Compound  Space group  Case  lab value  Functional  Remark  Result
In6Se5S  -  freestanding sheet  -  SCAN  -  theoretical direct band gap 1.934 eV
Pd2Na  P63/mmc  +2.4% biaxial strain in the (0001) plane  -  PET-MAD-S 1.6 (machine-learned potential)  -  strain energy per atom 9.624 meV/atom; average of the two in-plane principal stresses (tension taken as positive) 3.392 GPa
Zn5SeTe4  C2/m  -  -  GGA-PBE  -  volume 23.2 A^3/atom
SrCaSbI  Pmmm  -  -  LDA  doubtful  G_Hill 20.95 GPa; isotropic Young's modulus in the Voigt–Reuss–Hill (VRH) scheme 52.71 GPa; Poisson's ratio from the Hill-averaged bulk and shear moduli 0.258; longitudinal wave velocity of the polycrystalline aggregate 3.690 km/s; polycrystalline transverse sound velocity 2.108 km/s; Debye characteristic temperature from elastic data 217.1 K
Sc2InGaSe6  R3  -  -  rVV10  doubtful: the gap is so narrow that the bands may be inverted  electron effective mass 0.44 mₑ
WCu  Pmma  -  -  GGA-PBEsol  -  calculated density 15.08 g cm⁻³; ⟨d_NN⟩ 2.617 Å; unit cell dimension a 4.339 Å; b-axis lattice constant 2.683 Å; c-axis lattice parameter 4.682 Å; average distance from the Cu site to its 12 nearest neighbors 2.677 Å
Li3Sb (lithium antimonide)  Fm-3m  -1.2% biaxial strain in the (111) plane  unstrained Li3Sb (Fm-3m): volume = 17.64 Å³/atom (diffraction)  GGA-PBEsol  -  volume 16.8 A^3/atom
Ti3Sn  Pm-3m  +1.5% uniaxial strain along [001]  -  SevenNet-l3i5 (machine-learned potential)  -  strain energy per atom 0.498 meV/atom; longitudinal stress in uniaxial tension (+) or compression (−) 0.605 GPa
Au2Cu2In3Sn  Pmm2  -  -  SevenNet-0 (machine-learned potential)  without LO-TO splitting  highest optical phonon frequency at Γ 162 1/cm
TaWMo2P4  Pmm2  -  -  GGA-PBE  -  unit cell dimension a 3.224 Å; b-axis lattice constant 3.264 Å; c-axis lattice parameter 11.34 Å; calculated density 9.474 g cm⁻³; ⟨d_NN⟩ 2.475 Å
SiO2 (silicon dioxide)  C2/c  -4.5% uniaxial strain along [010], other dimensions held  unstrained SiO2 (P42/mnm): optical gap = 8.75 eV (single crystal, 290 K, optical absorption threshold)  HSE  -  theoretical direct band gap 7.561 eV
Pb3Zr2SnO9  Cm  -  -  GGA-PBEsol  doubtful  electron effective mass 0.36 mₑ